Calculated properties

Measurements on SnTe (Fm-3m) find a volume of 31.11 Å³/atom (diffraction). Calculations on tin telluride (SnTe) (P63/mmc, no. 194) with r2SCAN yield an atomic volume of 32.9 Å3/atom. Calculations on InSe (I4/mmm) with PBEsol yield an atomic volume of 24.3 Å3/atom. With N12, we obtain for Ti4N3 (I4/mmm, no. 139) an atomic volume of 10.4 Å3/atom. With SevenNet-l3i5 (machine-learned potential), we obtain for Ta7In (Cmmm, no. 65) (at a pressure of 3 GPa) an atomic volume of 18.4 Å3/atom. Calculations on FeRh2Al4 (I4/mmm) with PBEsol yield an atomic volume of 14.0 Å3/atom. With SevenNet-0 (machine-learned potential), we obtain for WMoCo3Al3 (Pmm2) an atomic volume of 13.5 Å3/atom. Calculations on CaEuFe4Si4 (Cmmm, no. 65) (-3% biaxial strain parallel to (010)) with r2SCAN (remark: doubtful) yield an atomic volume of 15.3 Å3/atom. Calculations on SnHgS2 (P-3m1, no. 164) with B1WC yield an atomic volume of 25.3 Å3/atom. Calculations on CaPdSnGe (R3m) with PET-MAD-S 1.6 (machine-learned potential) yield an atomic volume of 23.8 Å3/atom. Calculations on CH4N2Te (Pnma, no. 62) with r2SCAN+D3(BJ) yield an atomic volume of 13.6 Å3/atom. Calculations on Pt2PdMn3 (P3m1) with HSE06 (remark: not the ground state) yield an atomic volume of 15.9 Å3/atom. Calculations on La4GaSnGe4 (P4/m, no. 83) with optPBE-vdW yield an atomic volume of 26.5 Å3/atom. With r2SCAN, we obtain for GaAlPSb (P3m1, no. 156) an atomic volume of 24.7 Å3/atom. With optB86b-vdW, we obtain for CHN (I4mm, no. 107) (at a pressure of 4 GPa) an atomic volume of 9.8 Å3/atom. Experiment gives MnZn (Pm-3m) a volume of 14.47 Å³/atom (diffraction). With PBEsol, we obtain for MnZn (P4/mmm) an atomic volume of 12.7 Å3/atom. Calculations on CoNiAl2 (Fm-3m, no. 225) with HSE06 yield an atomic volume of 11.9 Å3/atom.